| Crystal | Space group | System | Functional | Average volume per atom [Å³ per atom] | experiment |
|---|---|---|---|---|---|
| rhombohedral Ti2SrB2O7 | R32 | - | DFT-r2SCAN | 15.8 | - |
| rhombohedral Pb5Si3 | R3m | - | PET-OMat-S (machine-learned potential) | 33.8 | - |
| tetragonal In2Sc3N5 | I4/mmm | - | MACE-MPA-0 (machine-learned potential) | 12.1 | - |
| trigonal C3Si5 | P3m1 | - | PET-OMat-S (machine-learned potential) | 12.1 | - |
| rock-salt TiN | Fm-3m | - | DFT-r2SCAN | 9.5 | volume 9.49 Å³/atom (diffraction) |
| orthorhombic CdMgSSe | Pmm2 | - | PW91+U | 26.3 | - |
| MnFe4 | I4/mmm | -2% biaxial strain in the (001) plane | MEAM (force field) | 11.8 | - |
| KLaHf2O6 | Fm-3m | at 6 GPa | MACE-MPA-0 (machine-learned potential) | 13.6 | - |
| monoclinic TiZrN2 | C2/m | -3% uniaxial strain along [001] | DFT-r2SCAN | 10.7 | - |
| tetragonal SnZnMn6C2 | P4/mmm | +1.2% uniaxial strain along [100] | MACE-MPA-0 (machine-learned potential) | 12.0 | - |
| shandite-type Pb2Ni3Se2 | - | - | DFT-PBEsol | 18.2 | volume 18.59 Å³/atom (diffraction) |
| tetragonal GaScB2N4 | P-42m | - | DFT-PBEsol | 8.9 | - |